## ordered Ga<sub>0.5</sub>Al<sub>0.5</sub>N [P-4m2, tetragonal]
PET-OMat-S (machine-learned potential) results
cell volume per atom: 11.2 Å^3/atom

## Br6 Cs2 Po1 [Fm-3m, cubic]
r²SCAN results
cell volume per atom: 38.6 Å^3/atom
experiment: volume = 36.87 Å³/atom (diffraction)

## rock-salt barium monoselenide
PET-MAD-S 1.6+D3(BJ) (machine-learned potential) results
cell volume per atom: 36.0 Å^3/atom
experiment: volume = 35.94 Å³/atom (diffraction)

## Ga3AlP2As2 [R3m], +2% biaxial strain in the (11-20) plane
r²SCAN results
cell volume per atom: 22.2 Å^3/atom

## Pd3InCu2 [P-3m1]
WC results
cell volume per atom: 14.8 Å^3/atom

## ordered AuAl<sub>0.5</sub>Ga<sub>0.5</sub>S<sub>2</sub> [I-4, tetragonal]
GGA-PBEsol results
cell volume per atom: 20.6 Å^3/atom

## C3 Ge5 [R3m, rhombohedral]
HSE results
cell volume per atom: 15.2 Å^3/atom

## Ga2 N1 P1 [Pmn2<sub>1</sub>, orthorhombic]
r²SCAN results
cell volume per atom: 15.4 Å^3/atom